Computed values

DFT (r2SCAN) predicts that B2 LuAu (space group #221) has a cell volume per atom of 22 Å^3/atom. Experimentally, LuAu (Pm-3m) has a volume of 21.35 Å³/atom (diffraction).
PET-OMat-S (machine-learned potential) predicts that vanadium diphosphide (space group #191) has a cell volume per atom of 13 Å^3/atom.